First-principles data

rev-vdW-DF2 run on ScPt2Ga (space group I4/mmm) finished: ΔHf = -0.98 eV atom⁻¹
DFT-r2SCAN run on Cs2TaOBrF4 (space group I4mm) finished: mean atomic volume = 25.4 Å^3/atom
WC run on TiSi₂O₆ (space group #162) finished: ΔHf = -2.89 eV atom⁻¹
PET-OMAD-S (machine-learned potential) run on CaZn₂As₂ (space group #164), biaxially strained by -3% in the (0001) plane, cell otherwise fixed finished: energy relative to the unstrained structure = 20.01 meV atom⁻¹, mean in-plane stress σ∥ (positive = tensile) = -5.676 GPa
DFT-r2SCAN run on LiNbIrGa (space group #216) finished: harmonic mean of the directional hole effective masses = 0.265 m_e
DFT-PBEsol run on Ba₂PdCu (space group #160) (remark: doubtful) finished: mean carrier speed at the Fermi energy = 3.172 10⁵ m/s
DFT-r2SCAN run on La₃YO (space group #221) finished: density ρ = 6.187 g/cm^3, average nearest-neighbor distance = 2.811 Å, lattice constant a = 5.193 Å, average distance from La to its 2 nearest neighbors = 2.596 Å, average distance from Y to its 2 nearest neighbors = 3.672 Å
DFT-HSE06 run on MnCoRuSn (space group #47) (remark: doubtful) finished: bulk modulus B = 138 GPa
BEEF-vdW run on KAcSeTe (space group #160) finished: harmonic mean of the directional hole effective masses = 0.608 m_e
DFT-PBEsol run on Na2CdSnS4 (space group I-4), +2.25% shear strain between [110] and [001] (remark: without LO-TO splitting) finished: ω_max(Γ) = 344 cm^-1
DFT-PBEsol run on La₂Br₄ICl (space group #38), under 4 GPa finished: lowest ω_opt(Γ) (< 0 if imaginary) = 61.47 cm^-1, ⟨ε∞⟩ = 5.383, directionally averaged long-wavelength refractive index = 2.320
OFR2 run on Zn₃SnSeTe₃ (space group #123) finished: density of electronic states g(E) within roughly 0.2 eV on either side of the Fermi level = 0.219 states/eV per atom
LAK run on Hf₃TiRh₂ (space group #99) finished: density of electronic states g(E) within roughly 0.4 eV on either side of the Fermi level = 0.661 states/eV per atom
HSE06+D3 run on 3R-MoSe₂, +1% [11̄00] uniaxial strain (remark: without LO-TO splitting) finished: ω_max(Γ) = 369 cm^-1; vs experimental value: MoSe2 (monolayer, P63/mmc): highest zone-centre phonon 355.1 cm⁻¹ (monolayer, 4 K, near-resonant Raman)
DFT-HSE06 run on ZrAu₂ (space group #139), in the unit cell of NbAu₂ finished: density of electronic states g(E) within roughly 0.2 eV on either side of the Fermi level = 0.598 states/eV per atom, mean carrier speed at the Fermi energy = 7.256 10⁵ m/s
mBEEF run on VIrPd (space group P63/mmc) finished: density of electronic states g(E) within roughly 0.2 eV on either side of the Fermi level = 1.067 states/eV per atom
SevenNet-0+D3(BJ) (machine-learned potential) run on IrSnTe (space group #14) finished: mean atomic volume = 22.1 Å^3/atom
r2SCAN+D3(BJ) run on BeZn₃S₄ (space group #115) (remark: without LO-TO splitting) finished: ω_max(Γ) = 573 cm^-1
DFT-PBEsol run on AgZn₂InS₄ (space group #121) finished: calculated bandgap energy = 0.98 eV; vs experimental value: Ag0.5In0.5ZnS2 (alloy): optical gap 1.95 eV (solid solution of ZnS and AgInS2)
DFT-r2SCAN run on TiSi₃C₄ (space group #160), under 8 GPa (remark: without LO-TO splitting) finished: ω_max(Γ) = 911 cm^-1
TPSS run on AgCuTlInSe₄ (space group #82) (remark: doubtful: it includes the strain energy of another functional's geometry) finished: ΔHf = -0.26 eV atom⁻¹
DFT-r2SCAN run on In4Sb3P (space group P-43m) finished: highest Γ-point phonon frequency of the simulation cell = 274.4 cm^-1, energy relative to the composition-weighted average of InP and InSb in their F4̄3m forms = 36.77 meV atom⁻¹
DFT-r2SCAN run on MgHg₂Sn₂Se₅ (space group #160) finished: ΔHf = -0.49 eV atom⁻¹
DFT-r2SCAN run on cubic RbMgCl₃, -1% (110) biaxial strain (remark: without LO-TO splitting) finished: ω_max(Γ) = 290 cm^-1